At the GFN1-xTB (tight binding) level, HfSi₅C₆ [P3m1] shows a volume of 12.1 Å³/atom.
According to GGA-PBE, Ti₇C₂N₅ [C2/m] (C2/m ordering, 52% unlike pairs) has a volume of 9.7 Å³/atom.
According to r2SCAN+rVV10, SnMgS₂ [P4/nmm] (at 2 GPa) has a volume of 23.7 Å³/atom.
According to GGA-PBEsol, ZrSi₃O₈ [Cm] has a volume of 10.5 Å³/atom.
At the PET-OMAD-S (machine-learned potential) level, SnSiGe2 [R3m] (+1% biaxial strain in the (0001) plane) shows a volume of 25.0 Å³/atom.
According to rev-vdW-DF2, Tl₂Te₅ [I4/m] has a volume of 36.0 Å³/atom.
At the RPBE level, ordered Hf₀.₂₅Ti₀.₇₅ [P6̄m2] shows a volume of 19.2 Å³/atom.
At the MACE-MPA-0+D3(BJ) (machine-learned potential) level, Hf2SiN4 [I-42d] (+1.2% biaxial strain in the (001) plane) shows a volume of 12.3 Å³/atom.
According to r²SCAN, TaLaBa₂O₆ [R3̄] (+1.5% isotropic strain within the (0001) plane) has a volume of 16.5 Å³/atom.
At the GGA-PBEsol level, CsCl-type MnPd shows a volume of 14.2 Å³/atom. Experimentally, MnPd (Pm-3m) has a volume of 15.63 Å³/atom (diffraction).
At the r²SCAN level, Sr₂H₃NO₆ [P6̄2m] shows a volume of 11.2 Å³/atom. Measurements on it find a volume of 11.20 Å³/atom (293 K, diffraction).
At the GGA-PBEsol level, SnSiO4 [Cmmm] (+1% biaxial strain in the (010) plane) shows a volume of 10.1 Å³/atom.
According to vdW-DF, wurtzite AgI (wurtzite-type initial configuration) has a volume of 39.7 Å³/atom. In the lab, it shows a volume of 34.03 Å³/atom (diffraction).
At the DFT-LDA level, Al₄Sr [I4/mmm] shows a volume of 21.2 Å³/atom.
At the DFT-LDA level, PdNi3SiGe3 [Pm] (+1.2% uniaxial strain along [100]) shows a volume of 13.3 Å³/atom.
According to PET-OMAD-S (machine-learned potential), ZnPd₂Ti [Fm3̄m] has a volume of 14.4 Å³/atom.